Simulation summary

Task: estimate the HSE06, as a correction to r2SCAN+rVV10 result for the (001) surface of DyTiO3Cl (C2/m) (remark: 4f levels left out).
Answer: HSE06 depth of the valence band maximum below the vacuum level 8.47 eV

Task: estimate the DFT-r2SCAN result for the (310) face of orthorhombic SiS₂.
Answer: surface energy per unit area 0.03 J/m^2

Q: What does DFT-r2SCAN give for titanium cobalt germanide (TiCoGe₂) (Pbam, no. 55) (remark: the magnetic order is undecided)?
A: The magnetization M is 0.00 Bohr magnetons per atom.

Q: What does DFT-HSE06 give for lithium copper molybdenum oxide (Li₁₁CuMo₆O₂₄) (P1, no. 1)?
A: The ΔE_f is -2.09 eV per atom.

Task: estimate the DFT-r2SCAN result for the Li-Co-Al compound LiCoAl₂ (Fm3̄m, no. 225).
Answer: calculated band gap 0.00 eV

Q: What does DFT-r2SCAN give for the (110) face of manganese tin antimonide (Mn₃SnSb) (C2/m, no. 12)?
A: The E_vac − E_F is 4.34 eV.

Task: estimate the DFT-r2SCAN result for Sr7CuIr16O48 (P31m).
Answer: K_0 92 GPa

Task: estimate the DFT-r2SCAN result for Li5MgNbP4 (Pmmn).
Answer: mean atomic volume 18.5 Å^3/atom

Q: What does DFT-r2SCAN give for the Ni-Zn-Al compound Ni₂ZnAl (Fm3̄m, no. 225)?
A: The magnetization M is 0.00 Bohr magnetons per atom.

Task: estimate the DFT-r2SCAN result for the (210) face of W-Ir compound WIr (Pnma, no. 62).
Answer: surface energy per unit area 3.11 J/m^2

Q: What does DFT-r2SCAN give for Cs₈(N₃)₇(OH) (Pmm2, no. 25)?
A: The mean atomic volume is 22.5 Å^3/atom.

Experiment gives ZnS (F-43m) a formation enthalpy of -206.1 kJ/mol.
Q: What does DFT-r2SCAN give for rocksalt ZnS?
A: The ΔE_f is -0.67 eV per atom.

Q: What does r2SCAN+rVV10 give for MgHg₂Se₂S (Cmc2₁, no. 36)?
A: The K_0 is 55 GPa.

Q: What does DFT-r2SCAN give for the Mg-Pt-Hg compound Mg₅Pt₆Hg (P4/mmm, no. 123)?
A: The ΔE_f is -0.78 eV per atom.

Q: What does DFT-r2SCAN give for Ba₄La₁₆Ni₂₀Sn₃₇Sb₃ (Cm, no. 8)?
A: The mean atomic volume is 24.1 Å^3/atom.

Task: estimate the DFT-r2SCAN result for MgTi₃C₂N₂ (R3̄m, no. 166).
Answer: theoretical density 4.58 g cm⁻³, formation energy with respect to competing phases 22 meV/atom, cohesive energy 6.33 eV per atom and total density of states (TDOS) at E_F 0.07 per eV per atom

Q: What does DFT-r2SCAN give for the (01-12) surface of Li2Ga2TiGeO8 (R3) (remark: may be polar)?
A: The surface energy per unit area is 1.32 J/m^2.

Q: What does DFT-HSE06 give for scandium aluminum nitride (Sc₂AlN₃) (C2/m, no. 12)?
A: The calculated smallest direct band-gap energy E_g,dir is 2.11 eV.

In experiments on Sr2InTaO6 (P21/c), the band gap is 3.84 eV (powder, diffuse reflectance).
Q: What does DFT-HSE06 give for strontium indium tantalum oxide (Sr₂InTaO₆) (P2₁/c, no. 14)?
A: The calculated smallest direct band-gap energy E_g,dir is 6.02 eV, the theoretical density is 7.04 g cm⁻³ and the formation energy with respect to competing phases is -40 meV/atom.

Q: What does DFT-r2SCAN give for Mo16Ru19Ir18Zn27 (P-4m2) (remark: the magnetic order is undecided)?
A: The magnetization M is 0.01 Bohr magnetons per atom.

Task: estimate the DFT-r2SCAN result for the Y-W-Pd compound YWPd₆ (P4/mmm, no. 123).
Answer: magnetization M 0.15 Bohr magnetons per atom

Q: What does DFT-r2SCAN give for the (110) face of PdTeO₄ (Cmmm, no. 65)?
A: The surface energy per unit area is 0.44 J/m^2.

Q: What does an estimate of Ce³⁺'s light (r2SCAN+U ΔSCF and a learned potential's force constants) give for tetragonal SrHfO₃?
A: The estimated ΔE_Stokes(Ce³⁺) is 0.23 eV and the estimated FWHM of each of the two Ce³⁺ emission bands at 300 K is 190 meV.

Task: estimate the r2SCAN+rVV10, against HSE06's band edges result for Pd on Ag's site in Ag3InSb2S6 (R3).
Answer: depth of the donor charge transition level from the CBM 1.78 eV, acceptor ionization energy 0.48 eV, ionisation energy of the defect's deepest level with respect to the closer band edge 0.48 eV, E_peak of the acceptor emission 1.41 eV and classical carrier capture barrier ΔE_b 3.08 eV